DFT results

TiWMo2Se6Te2 in Cm (-0.5% biaxial strain in the (100) plane) was studied in PBE+D3(BJ), where its a-axis lattice constant equals 26.59 angstrom, its lattice constant b equals 3.320 angstrom, its c-axis length equals 5.821 angstrom, its crystal density equals 7.633 g cm⁻³, its mean NN distance equals 2.557 angstrom and its smallest first-neighbour distance of tungsten equals 2.528 angstrom.
K3SbO3 in I-43m was studied in SevenNet-l3i5 (machine-learned potential), where its G_VRH equals 12.44 GPa, its polycrystalline Young's modulus (Hill) equals 31.55 GPa, its elastic modulus C11 equals 40.17 GPa, its elastic modulus C12 equals 13.96 GPa, its elastic modulus C44 equals 12.01 GPa and its Poisson's ratio from the Hill-averaged bulk and shear moduli equals 0.268.
ThB₁₂ in #225 ((111)-plane biaxial strain: +1.2%) was studied in DFT-r2SCAN, where its cell volume per atom equals 8.6 Å³ per atom.
Sn₅SSeTe₃ in #107 was studied in PET-OMAD-S (machine-learned potential) (remark: without LO-TO splitting), where its highest phonon wavenumber at q = 0 (without LO–TO splitting) equals 173 cm⁻¹.
InCrV2O8 in C2/m was studied in PET-OMat-S (machine-learned potential), where its cell volume per atom equals 13.3 Å³ per atom.
Within DFT-r2SCAN, SiC in P63/mmc is found to have a direction-averaged hole mass m_h (harmonic mean) of 0.556 m₀. When SiC (6H, P63mc) is measured, the hole mass is 1 m_e (p-type, Hall measurements).
In2PSb in R-3m (on the lattice of In2AsSb) was studied in DFT-PBE, where its mean NN distance equals 2.905 angstrom and its mean P-site bond distance (CN = 6) equals 2.823 angstrom.
SrBaF₂Cl₂ in #74 (uniaxially strained by -1% along [010]) was studied in PET-MAD-S 1.6 (machine-learned potential), where its strain energy per atom equals 0.392 meV/atom and its applied uniaxial stress (σ > 0 for tension) equals -0.588 GPa.
Within DFT (LDA), GeSiC₂ in #160 is found to have a calculated min. direct gap of 1.188 eV.
Co₄GeSi₃ in #146 (at 8 gigapascals) was studied in DFT (LDA), where its calculated band gap equals 0.00 eV.
WLa₂O₆ in #68 was studied in DFT-PBEsol, where its formation energy equals -3.08 eV/atom. As measured, WLa2O6 (phase not stated) has a formation enthalpy of -2807 kJ/mol.
Within LAK, SnTiCa₂O₆ in #225 is found to have a cell volume per atom of 12.4 Å³ per atom.
Ga₂CS in #156 (under biaxial strain of +3% in the (0001) plane, other dimensions fixed) was studied in DFT-r2SCAN, where its calculated min. direct gap equals 1.437 eV.
Within DFT-r2SCAN, Zr₂LaKO₆ in #123 (remark: without LO-TO splitting) is found to have a highest phonon wavenumber at q = 0 (without LO–TO splitting) of 760 cm⁻¹.
TiHfZrSr₃O₉ in #38 (at 20 gigapascals) was studied in DFT (LDA), where its direction-averaged hole mass m_h (harmonic mean) equals 1.289 m₀.
Within PBE0@PBE, Zn₃SeTe₂ in #119 (uniaxially strained by +2.4% along [001]) is found to have a calculated band gap of 2.60 eV.
Within MACE-MPA-0 (machine-learned potential), GeSe in #186 (remark: doubtful: it includes the strain energy of another functional's geometry) is found to have an E − E_rocksalt of 118.5 meV/atom.
Within DFT-PBEsol, Sn₂Ni₃Mn₃ in #38 ((001)-plane biaxial strain: +1.2%) is found to have a magnetic moment per atom of 0.93 μB/atom. In the lab, unstrained Ni1.5Mn1.5Sn (alloy, Fm-3m) shows a saturation moment per atom of 1 μB (3 K, SQUID M(H) extrapolated from 7 T to zero field).
Within PET-OMat-S (machine-learned potential), NbRuN₂ in #10 is found to have an incompressibility of 258 GPa.
Ta₂LuLaS₈ in #8 was studied in DFT-PBE, where its mean Lu-site bond distance (CN = 5) equals 2.684 angstrom.
Within DFT-PBE, Li2ZnGe in F-43m is found to have a crystal density of 4.281 g cm⁻³, a mean NN distance of 2.675 angstrom, an a-axis lattice constant of 6.177 angstrom and a mean Zn-site bond distance (CN = 8) of 2.675 angstrom. Experiment gives it a = 6.114 Å (cubic, single crystal, 173 K, single-crystal X-ray diffraction). Experiment gives Li2ZnGe (low-temperature β, Li2ZnSi type, P-3m1) a density of 3.77 g/cm³ (X-ray density, X-ray diffraction).
CdMnSe2 in Cm was studied in DFT (LDA), where its effective mass of electrons equals 0.14 m₀.
Within PET-OMAD-S (machine-learned potential), ZrSi₃C₂Ge₂ in #156 is found to have a lowest zone-centre optic mode frequency (negative when imaginary) of -80.47 cm⁻¹.
BiYO2Te in I4mm (+1.6% uniaxial strain along [100]) was studied in HSE06@PBE, where its calculated min. direct gap equals 2.047 eV.
ZrTi2GeO8 in P2 (+3% uniaxial strain along [010], other dimensions held) was studied in DFT (LDA), where its strain energy per atom equals 9.428 meV/atom and its applied uniaxial stress (σ > 0 for tension) equals 8.495 GPa.
Al₆CuRu₅ in #65 (uniaxially strained by -3.6% along [001]) was studied in DFT-PBEsol, where its cell volume per atom equals 13.0 Å³ per atom.
Within PET-OMat-S (machine-learned potential), In₂PAs in #160 is found to have a formation energy of -0.23 eV/atom.
Within r2SCAN+D3(BJ), WMoS3Se in Cm (+1.5% biaxial strain in the (100) plane, other dimensions held) is found to have a mean NN distance of 2.433 angstrom, a smallest first-neighbour distance of tungsten of 2.408 angstrom and a maximum distance from W to its first-shell neighbors of 2.534 angstrom.
A 2D form of LiO₄Br was studied in DFT (LDA), where its EA equals 5.31 eV.
A 2D form of WSe₂ was studied in HSE06@PBE, where its VBM depth below vacuum equals 5.30 eV.
Within DFT (LDA), TaSi₅C₃Ge₃ in #156 is found to have a calculated band gap of 0.00 eV.
Within PET-MAD-S 1.6 (machine-learned potential), alpha-GeTe in #160 (uniaxial ε_[11-20] = +1.5%, ε_⊥ = 0) is found to have a strain energy per atom of 1.671 meV/atom and an applied uniaxial stress (σ > 0 for tension) of 1.217 GPa.